{"formula": "orthorhombic Sn2BaS5", "sg": "Pccn", "case": "on the r2SCAN+rVV10 structure", "xc": "HSE06", "calculated energy gap [eV]": 2.51, "lab value": "Sn2BaS5 (orthorhombic): band gap = 2.35 eV (single crystal, approximate value)"}
{"formula": "orthorhombic NiSO4", "sg": "Cmcm", "xc": "rev-vdW-DF2", "calculated energy gap [eV]": 1.07}
{"formula": "orthorhombic Sr4V2O21Se6", "sg": "Fdd2", "case": "on the r2SCAN structure", "xc": "r2SCAN with spin-orbit coupling", "calculated energy gap [eV]": 2.99, "lab value": "band gap = 2.66 eV (powder, UV-vis diffuse reflectance)"}
{"formula": "RbBiGeS4", "sg": "P21/c", "xc": "r2SCANh", "calculated energy gap [eV]": 2.87, "lab value": "RbBiGeS4 (monoclinic): band gap = 2.23 eV"}
{"formula": "orthorhombic BaH2", "xc": "PBEsol", "calculated energy gap [eV]": 2.51}
{"formula": "alpha-CdSO4", "xc": "B3LYP", "calculated energy gap [eV]": 5.27}
{"formula": "orthorhombic BaV2O6·H2O", "sg": "P2_12_12_1", "case": "on the r2SCAN structure", "xc": "HISS", "calculated energy gap [eV]": 5.45}
{"formula": "monoclinic Hg3Bi2S2Cl8", "sg": "C2/m", "case": "on the r2SCAN+rVV10 structure", "xc": "QSGW", "calculated energy gap [eV]": 5.33, "lab value": "optical gap = 3.26 eV (at an unstated temperature, by optical measurement)"}
{"formula": "spinel CdIn2O4", "sg": "Fd-3m", "case": "on the r2SCAN structure", "xc": "PBE0", "calculated energy gap [eV]": 3.21}
{"formula": "Ga2SnGeS6", "sg": "Fdd2", "case": "on the r2SCAN+rVV10 structure", "xc": "TASK", "calculated energy gap [eV]": 1.99}
{"formula": "chalcopyrite ZnSnP2", "sg": "I-42d", "xc": "HSE06, corrected for spin-orbit coupling", "calculated energy gap [eV]": 1.66, "lab value": "band gap = 1.66 eV (chalcopyrite, at Γ)"}
{"formula": "orthorhombic MgTe2O5", "sg": "Pbcn", "xc": "RPBE", "calculated energy gap [eV]": 2.50}
{"formula": "antifluorite Na2O", "xc": "HSEsol", "calculated energy gap [eV]": 3.53}
{"formula": "CdSc2S4", "sg": "Fd-3m", "case": "on the r2SCAN structure", "xc": "G₀W₀@r2SCAN, plus r2SCAN's shift by spin-orbit coupling", "calculated energy gap [eV]": 2.44, "lab value": "band gap = 2.3 eV (spinel)"}
{"formula": "Tb4GaSbS9", "sg": "Aea2", "xc": "RPBE", "remark": "4f levels left out", "calculated energy gap [eV]": 2.29, "lab value": "band gap = 2.44 eV (orthorhombic)"}
{"formula": "akimotoite (MgSiO3)", "sg": "R-3", "xc": "r²SCAN", "calculated energy gap [eV]": 7.12, "lab value": "MgSiO3 (enstatite, Pbca): band gap = 8.8 eV (300 K, normal-incidence specular reflectance)"}
{"formula": "AlScO3 perovskite", "sg": "Pnma", "xc": "PBE0", "calculated energy gap [eV]": 7.38}
{"formula": "monoclinic LaPO4", "case": "on the r2SCAN structure", "xc": "G₀W₀@r2SCAN", "calculated energy gap [eV]": 9.05, "lab value": "band gap = 8.7 eV"}
{"formula": "LiSrAl3N4", "sg": "P-1", "xc": "r2SCAN0", "calculated energy gap [eV]": 5.18, "lab value": "optical gap = 4.7 eV"}
{"formula": "tetragonal MoCdTeO6", "sg": "P-42_1m", "xc": "HSE06+D3", "remark": "D3 may have made this false", "calculated energy gap [eV]": 4.40, "lab value": "band gap = 3.59 eV (tetragonal)"}
{"formula": "NdFeO3", "sg": "Pnma", "xc": "B3LYP", "remark": "4f levels left out", "calculated energy gap [eV]": 3.53, "lab value": "optical gap = 2.06 eV (orthorhombic)"}
{"formula": "beta-SiC", "xc": "HSEsol", "calculated energy gap [eV]": 2.16, "lab value": "band gap = 2.39 eV (3C)"}
{"formula": "tetragonal WNa3O4Cl", "sg": "P4/nmm", "case": "on the r2SCAN structure", "xc": "DD-RSH-CAM with spin-orbit coupling", "calculated energy gap [eV]": 8.77}
{"formula": "half-Heusler PtYSb", "xc": "rev-vdW-DF2", "calculated energy gap [eV]": 0.11, "lab value": "band gap = 0.16 eV (high-temperature resistivity)"}
{"formula": "thio-LISICON Li4GeS4", "xc": "PBE0", "calculated energy gap [eV]": 4.38, "lab value": "band gap = 4.13 eV (orthorhombic)"}
{"formula": "defect chalcopyrite Ga2CdS4", "xc": "B3LYP", "calculated energy gap [eV]": 3.27, "lab value": "band gap = 3.44 eV (single crystal, photoelectric measurements)"}
{"formula": "farringtonite Mg3P2O8", "xc": "PBEsol", "calculated energy gap [eV]": 5.16}
{"formula": "rhombohedral BiAgP2Se6", "sg": "R-3", "xc": "HSE06", "calculated energy gap [eV]": 2.28, "lab value": "band gap = 1.4 eV (powder, 295 K, diffuse reflectance)"}
{"formula": "BaV2O5(SeO3)", "sg": "Pnma", "xc": "PBEsol", "calculated energy gap [eV]": 1.87, "lab value": "band gap = 2.13 eV (powder, UV-vis diffuse reflectance)"}
{"formula": "Cr3Si", "sg": "Pm-3n", "xc": "HSE06", "calculated energy gap [eV]": 0.00, "lab value": "band gap = 0 eV (A15, metallic, no gap)"}
{"formula": "NaBa2Cu3S5", "sg": "C2/m", "xc": "r2SCANh", "calculated energy gap [eV]": 1.37}
{"formula": "monoclinic TlGaSe2", "sg": "C2/c", "xc": "B3LYP", "remark": "it relaxed far from the starting structure", "calculated energy gap [eV]": 2.56, "lab value": "band gap = 1.93 eV"}